Simulation summary

[PBE] LiCoSi2 (Cmcm): net magnetization = 0.00 μB per atom
[HSE06] Sb(OH)2Br (Fmm2): calculated band gap Eg = 3.34 eV
[r2SCAN+rVV10] Y2Ga2I (P63/mmc): calculated band gap Eg = 0.00 eV
[r2SCAN] BaMgGeS4 (I-4): net magnetization = 0.00 μB per atom
[HSE06] cesium hydride (Pm-3m): calculated Eg (direct) = 3.65 eV; vs expt.: CsH (Fm-3m): band gap 4.4 eV (at zero pressure)
[optB88-vdW] WMo2Te6 (P-6m2): V/N = 28.6 Å³ per atom
[r2SCAN, with a core hole] ScCO3(OH) (P-1), element: O: site-averaged oxygen 1s XPS binding energy calculated with a core hole = 531.31 eV, site-to-site spread in O 1s binding energy (max − min) = 5.94 eV
[r2SCAN] NdTc4Si2 (Cmmm): D_calc = 8.36 g cm⁻³, DOS at EF = 0.818 per eV per atom
[r2SCAN] AuBO3 (C2/m): enthalpy of formation = -1.16 eV per atom
[r2SCAN] NaOCN (P63mc): net magnetization = 0.00 μB per atom
[r2SCAN with independent particles and rev-vdW-DF2's gap] LiSrN (P42/mmc): electronic contribution to the relative permittivity at the independent-particle level = 6.55, polarization anisotropy of the absorption onset = 0.39 eV
[r2SCAN+rVV10] Mg2In3Te5 (Immm): spectral bandwidth of optical hyperbolicity = 0.19 eV, chroma = 6, L* colour parameter = 71, a* (CIE 1976 L*a*b*) = -6, b* (yellowness/blueness) = 0.00, lowest principal plasma energy = 2.77 eV
[G0W0 with spin-orbit coupling] strontium iodate (Fdd2): calculated band gap Eg = 6.33 eV
[r2SCAN] Li3MgPd2Ge2 (R3m): median-to-maximum ratio of the plasma frequencies along the three principal axes = 1
[r2SCAN+D4] LuHgSeBr (Cmcm): conduction-band effective mass = 1.02 m_e
[Boltzmann equation in PET-MAD, on a structure that the potential relaxed and DFT didn't] Li2BeSiO4 (Pmn21), temperature: 300: directionally averaged lattice contribution to the thermal conductivity at 300 K (MLFF + BTE) = 38.31 W m⁻¹ K⁻¹, phonon thermal conductivity in the direction of highest conductivity at 300 K from Boltzmann transport calculations with an ML potential = 47.78 W m⁻¹ K⁻¹, lattice thermal conductivity along the least conductive direction at 300 K (BTE, machine-learned potential) = 22.73 W m⁻¹ K⁻¹, ratio of maximum to minimum directional lattice thermal conductivity at 300 K from the Boltzmann transport equation with a machine learning interatomic potential = 2.10, isotopically pure mean κL at 300 K (MLIP, BTE) = 39.32 W m⁻¹ K⁻¹, mean frequency-normalised phonon linewidth at 300 K from MLIP-based Boltzmann transport = 0.6 %
[r2SCAN, of the electrons alone] As2O (Pmn21): n_max − n_min = 0.467, refractive index = 3.413
[r2SCAN] LaAlGe (P63/mmc): net magnetization = 0.00 μB per atom
[r2SCAN] MgRhCd (I4mm): enthalpy of formation = -0.32 eV per atom
[r2SCAN] Na4WO5 (P-1): D_calc = 4.98 g cm⁻³, energy above the lowest-energy combination of other phases = -131 meV atom⁻¹, cohesive energy per atom = 4.82 eV per atom
[time-dependent LDA] MgHfN2 (R-3m): position of the main maximum of −Im(1/ε) in TD-DFT = 21.1 eV
[HSE06] HgTaF6 (C2/m): total (electronic + ionic) dielectric constant = 6.2
[r2SCAN] TiBeB (P-6m2): enthalpy of formation = -0.58 eV per atom
[PBEsol] Zr3GeO8 (I-42m): V/N = 10.9 Å³ per atom; vs expt.: volume 10.91 Å³/atom (diffraction)
[r2SCAN+rVV10] Li2ZnSi (P63/mmc): optical transmission window width above the lowest-energy plasmon = 0.23 eV, spectral bandwidth of optical hyperbolicity = 0.23 eV, chroma = 9, L* colour parameter = 70, a* (CIE 1976 L*a*b*) = -3, b* (yellowness/blueness) = -8
[r2SCAN+D4] thorium nitride fluoride (P-3m1): D_calc = 9.10 g cm⁻³, energy above the lowest-energy combination of other phases = 61 meV atom⁻¹
[r2SCAN] half-Heusler LiMgBi: enthalpy of formation = -0.54 eV per atom
[r2SCAN+D4] gamma-copper iodide (F-43m): smallest energy separation to the next band among states near the valence band maximum = 0.00 eV, smallest principal effective mass of holes = 0.81 m_e, highest hole effective mass in any crystal direction = 0.81 m_e, VB1–VB2 splitting at the VBM = 0.00 eV, maximum electron or hole effective mass over all directions = 0.81 m_e, larger of the electron and hole density-of-states effective masses = 2.20 m_e; vs expt.: hole mass 1.4 m_e (γ)
[strained cells' stresses (r2SCAN+rVV10)] Cs3Nb2Cl15 (P-1), temperature: 300, bands: hse06, carriers: holes, doping: 19: input longitudinal modulus for the AMSET calculation = 21 GPa
[HSE06] RbLiCoH5 (Pmmm): calculated band gap Eg = 2.34 eV
[r2SCAN+D4] TeO2 (P-421m): V/N = 17.1 Å³ per atom; vs expt.: TeO2 (P41212): volume 14.70 Å³/atom (diffraction)
[r2SCAN] Na6MgCH4I8 (Imm2): net magnetization = 0.00 μB per atom